Calculated properties

Formula, Space group, Case, measured, Theory, Remark, Result
Ca2H3NO6, P-62m, -, -, r²SCAN, -, low-frequency dielectric constant 10
BaCaTi2O6, P4mm, -, -, MACE-MPA-0 (machine-learned potential), -, lowest zone-center optical phonon frequency (negative if imaginary) 25.60 cm-1
TiGeO4, F-43m, at the lattice parameters of SiGeO4, -, r²SCAN, -, lowest zone-center optical phonon frequency (negative if imaginary) -303.2 cm-1
B2 RuAl, Pm-3m, -, volume 13.39 Å³/atom (diffraction), GGA-PBE, -, atomic volume 14 Å3/atom
Mg2HgSe2S, Cmc2_1, -, -, GGA-PBEsol, -, atomic volume 26 Å3/atom
PdAl, Pm-3m, at the lattice parameters of PdIn, -, GGA-PBE, -, K0 38 GPa
Al4P3As, P-4m2, +1.5% biaxial strain in the (001) plane, -, HSE06@PBE, -, calculated smallest direct gap 2.103 eV
LiSrZrNbO6, F-43m, -, -, optB88-vdW, -, calculated smallest direct gap 2.283 eV
rutile SnO2, P42/mnm, "+1.5% biaxial strain in the (001) plane, other dimensions held", "unstrained SnO2 (rutile, P42/mnm): highest zone-centre phonon 777 cm⁻¹ (single crystal, B2g mode)", rigid-ion Morse (force field), without LO-TO splitting, maximum zone-center phonon frequency (no LO-TO splitting) 815 cm-1
InGa3Te4, P3m1, -, -, PBE+D3(BJ), doubtful: the gap is so narrow that the bands may be inverted, effective mass of electrons 0.29 m_0
Mg3Na2P2S, P4/mmm, -, -, PET-OMAD-S (machine-learned potential), -, formation energy from the elements -0.6 eV/atom
VHf3S4Se4, P-3m1, -, -, PBE+D3(BJ), -, atomic volume 22 Å3/atom